rVV10 predicts that the (010) surface of InAl2P3 (Cc) (17.8 Å film) has an electron affinity of 4.3 eV. DFT-LDA gives Cd substituting for Ge in beta-MoGe2 (I4/mmm) (5.56% Cd) a density of states within about 0.4 eV of the Fermi level of 0.334 states/eV per atom. DFT-LDA predicts that a neutral Se vacancy defect (site 2 of 5) in SnZr$_4$Se$_5$Te$_5$ (P3m1) (45-atom supercell, referenced to the pure elements) (remark: doubtful: it includes the strain energy of another functional's geometry) has a formation energy of 3.0 eV. rVV10 predicts that an atomically thin sheet of MoNb$_2$Se$_6$ (C2/m) (1 monolayer) has a density of states within about 0.2 eV of the Fermi level of 0.375 states/eV per atom. r²SCAN+D3(BJ) predicts that a neutral W vacancy (site 3 of 4) in W2SSe3 (Pmm2) (24-atom cell, from the pure elements) has a formation energy of 5.6 eV. MACE-MPA-0 (machine-learned potential) gives Zn on the Hg site (9-fold site) in HgCs (P$\bar{1}$) (1 in every 16 substituted) a substitution energy of 0.8 eV. DFT (PBEsol) gives Co$_6$TaSi$_6$ (P6/mmm) (remark: without LO-TO splitting) a highest zone-center phonon of 507 cm⁻¹. MACE-MPA-0 (machine-learned potential) gives In$_4$SbP$_3$ (P$\bar{4}$3m) a longitudinal speed of sound in a polycrystal of 4.301 km/s, a transverse speed of sound in a polycrystal of 2.189 km/s and an elastic Debye temperature of 238.1 K. HSE06 hybrid DFT gives neutral antisite Ge on the Pd sublattice (10-fold site) in Pd$_6$Ca$_2$Ge$_3$ (P31m) (supercell size: 33 atoms) a density of states within about 0.4 eV of the Fermi level of 0.381 states/eV per atom. r²SCAN+D3(BJ) gives S on the Te site in Cu$_2$Te (C2/m) (1 in every 8 substituted) a density of states within about 0.4 eV of the Fermi level of 0.216 states/eV per atom. PET-OMat-S (machine-learned potential) predicts that a neutral Mg vacancy (next to 4 Mg and 12 Zn) in Mg3ScZn8 (P3m1) (36-atom cell, from the pure elements) has a formation energy of 0.9 eV. HSE06 hybrid DFT gives Cl on the Te site in Sn$_3$AsTe$_2$ (P$\bar{1}$) (1 in every 12 substituted) (remark: doubtful: it includes the strain energy of another functional's geometry) a substitution energy of -0.8 eV. BEEF-vdW gives neutral antisite Po on the Pb sublattice in PbPo (Fm$\bar{3}$m) (supercell size: 32 atoms) (remark: doubtful) a net spin moment of the cell of 0.246 μB and a largest spin moment on one atom of 0.055 μB. HSEsol gives RhNbTaTi (F$\bar{4}$3m) a density of states within about 0.2 eV of the Fermi level of 0.813 states/eV per atom and a mean Fermi velocity of 3.931 10⁵ m/s. DFT (PBEsol) predicts that I substituting for Te (site 3 of 4) in Hg3SeTe2 (P3m1) (1 in 16) (remark: doubtful: it includes the strain energy of another functional's geometry) has a substitution energy of -0.3 eV. DFT (PBEsol) gives neutral O in an interstitial position in Hf$_3$ScN$_2$ (P$\bar{3}$m1) (supercell size: 36 atoms) a density of states within about 0.4 eV of the Fermi level of 0.632 states/eV per atom. SevenNet-0 (machine-learned potential) predicts that CdGePAs (Cc) has a bulk modulus of 56 GPa. HSE06 hybrid DFT predicts that Sr2SnO4 (Pbam) has a calculated widest gap near the Fermi level of 4.166 eV and a calculated gap between filled and empty levels of 4.166 eV. In experiments on Sr2SnO4 (Cmce), the optical gap is 4.6 eV (roughly, at an unstated temperature, by optical absorption). DFT (PBEsol) predicts that Cl on the S site in Y$_2$S$_2$Se (Immm) (1 in every 14 substituted) has a substitution energy of 0.3 eV. SOGGA predicts that InAuSc (P$\bar{6}$2m) has a density of states within about 0.2 eV of the Fermi level of 0.322 states/eV per atom. PET-MAD-S 1.6 (machine-learned potential) gives ZnCd$_2$SeTe$_2$ (I$\bar{4}$m2) a lowest optical phonon at the zone centre (negative if imaginary) of 44.17 cm⁻¹. DFT (PBEsol) predicts that the PuSrO$_4$(11$\bar{2}$0) surface (R$\bar{3}$m) (3.9 Å thick film) has a largest spin moment on one atom of 1.878 μB. r²SCAN+rVV10 gives the Al$_5$Ni$_4$Ta(110) surface (P4/mmm) (8.0 Å thick film) a work function of 4.7 eV. r2SCAN meta-GGA predicts that Rh$_3$TiZr$_2$ (Immm) has a lattice constant a of 3.178 Å, a lattice constant b of 4.341 Å, a lattice constant c of 14.77 Å, a density of 8.788 g/cm³, a mean distance to the nearest neighbour of 2.656 Å and a shortest distance between two atoms of 2.590 Å. optB88-vdW predicts that Sb on the Te site (next to 2 Ti and 1 Zr) in TiZrSe$_3$Te (Pm) (1 in every 4 substituted) (remark: doubtful: it includes the strain energy of another functional's geometry) has a substitution energy of 1.1 eV. DFT (PBEsol) gives a slab cut parallel to the (001) plane of AlY (approximately 11 Å thick, with In on the outermost Al sites) a density of states within about 0.2 eV of the Fermi level of 0.862 states/eV per atom. r²SCAN+SOC gives a neutral Ru vacancy (6-fold site) in Ta6Ru7 (R-3m) (52-atom cell, Ta-rich) (remark: doubtful: it includes the strain energy of another functional's geometry) a formation energy of 1.6 eV. r2SCAN meta-GGA predicts that a slab cut parallel to the (11$\bar{2}$0) plane of Ag$_2$Sc$_2$C (~10 Å thick, indexed on the ordered crystal's axes, outermost Sc replaced by Hf) has a calculated band gap of 0.0 eV. PBEsol+DMFT gives the BiCo$_3$La$_3$(0001) surface (P6$_3$/m) (6.3 Å thick film) a calculated band gap of 0.0 eV. HSEsol gives the (110) surface of MgSc2Zn (P4mm) (4.4 Å film) a density of states within about 0.2 eV of the Fermi level of 0.711 states/eV per atom. MACE-MPA-0 (machine-learned potential) gives Nb$_3$Ca$_2$SrO$_9$ (P$\bar{3}$m1) a formation energy of -2.8 eV per atom. MACE-MPA-0 (machine-learned potential) predicts that TiCrP8 (C2) has a transverse speed of sound in a polycrystal of 3.705 km/s and an elastic Debye temperature of 489.9 K.